According to r2SCAN+U, Ti2Sc2O7 (C2/m, #12) has a bulk modulus of 147 GPa.
At the r²SCAN level, the (001) face of Co2ZrY2 (Immm, #71) shows a surface energy γ of 1.3 J/m².
According to HSE06+MBD-FI (on r2SCAN+D4's structures), Hg2SiO4 (Fddd) (scheme: MBD-FI, parts: layers) has an exfoliation energy E_exf from HSE06 with the MBD-FI dispersion correction of 39.0 meV/Å².
At the RPBE level, the (100) face of antiperovskite InNi3N shows an adsorption energy of atomic hydrogen at the GGA-RPBE level of -0.15 eV.
According to r²SCAN, Pb4Zr3TiO12 (P1) has an electron self-trapping energy of 0.57 eV, a self-trapped electron level depth of 1.41 eV and a self-trapping energy of a metal- or metalloid-centered electron polaron of 0.57 eV.
At the HSE06 level, ordered MgTe0.2Se0.8 (I-4, #82) shows a calculated VBM–CBM gap of 3.4 eV.
According to RPBE, the (110) face of Au4La (I4/mmm, #139) (slab: large) has an adsorption energy of atomic hydrogen at the GGA-RPBE level of 0.238 eV, an adsorption energy of CO calculated with the RPBE functional of -0.28 eV and an E_ads(H) − E_ads(CO) (RPBE) of 0.52 eV.
At the G0W0 from r2SCAN level, YBaLiO3 (Cmcm, #63) shows a calculated G₀W₀ gap of 5.27 eV.
At the r2SCAN, against HSE06's band edges level, nickel in an interstitial position in W2Sr3O9 (C2/c, #15) shows a depth of the donor charge transition level from the CBM of 0.82 eV and an energy separation between the deepest defect level and the nearest band edge of 1.90 eV.
At the r2SCAN+rVV10 level, the (101) face of Sn2InBr5 (I4/mcm, #140) shows an E_ads of CO (this calculation's functional) of -0.28 eV.
According to r²SCAN, In4Mg7La3 (C2/m, #12) has a density ρ of 4.70 g/cm3, an energy relative to the most stable decomposition products of 10 meV/atom, a crystal binding energy relative to isolated atoms of 2.78 eV atom⁻¹ and a total density of states (TDOS) at E_F of 0.36 per eV per atom.
According to r²SCAN, ReTa8Ga7F48 (P1, #1) (remark: the magnetic order is undecided) has a largest local moment of 3.23 μB, a μ_0M_s of 0.07 T and an energy advantage of parallel spin alignment over the best alternative arrangement of 0.0 meV per magnetic atom.
At the r²SCAN level, the (111) face of AlZn2Ta (P4/mmm, #123) shows a surface energy γ of 1.9 J/m².
At the r²SCAN level, the (010) face of Bi2SnRh3 (Cmcm, #63) shows a work function Φ of 4.4 eV.
At the r2SCAN+rVV10 level, the (114) face of Tl9SbTe6 (I4, #79) shows a surface energy γ of 0.4 J/m².
According to r2SCAN, without spin-orbit coupling, averaged at 300 K, over all directions, Al7Ga16In8BiO48 (C2, #5) has a ⟨m_h*⟩ of 7.88 mₑ.
According to HSE06, Mg3Ta4O12F2 (R-3m) has a calculated lowest direct bandgap of 4.73 eV and a calculated fundamental gap including spin–orbit effects of 4.31 eV.
At the r²SCAN level, the (211) face of InCu2Hf2 (P42/mnm, #136) shows a work function Φ of 4.0 eV.
At the r2SCAN with spin-orbit coupling level, Cd2HgSe3 (Cc, #9) shows a valence-band-edge valley splitting calculated with r²SCAN of 0.000 meV.
According to r²SCAN, LaAl3 (Pm-3m) has an E_f of -0.3 eV atom⁻¹. Experiment gives LaAl3 (P63/mmc) a formation enthalpy of -176 kJ/mol (powder, direct calorimetry).
At the band alignment in G0W0 (on r2SCAN's bands) level, the (001) face of Ta2Ba2O7 (Immm, #71) shows a quasiparticle ionisation energy (IE) from G_0W_0 of 5.88 eV and an EA (G0W0, most stable surface) of 1.77 eV.
According to r²SCAN, PtRu2 (R-3m, #166) has an E_f of 0.0 eV atom⁻¹.
At the r²SCAN level, the (101) face of La4Ca3O9 (Cc, #9) (remark: may be polar) shows a surface energy γ of 1.0 J/m².
According to r²SCAN, Ni2LaCaGe2 (P-3m1, #164) has an E_f of -0.6 eV atom⁻¹.